CdSn5S6 [Cmm2, no. 35] | vdW-DF-cx (remark: doubtful: it includes the strain energy of another functional's geometry) | ΔEf -0.43 eV atom⁻¹
cubic SrHfO3 [Pm-3m] | GGA-PBE | computed lowest direct bandgap 4.218 eV [experiment: SrHfO3 (Pnma): band gap = 6.1 eV (film, spectroscopic ellipsometry)]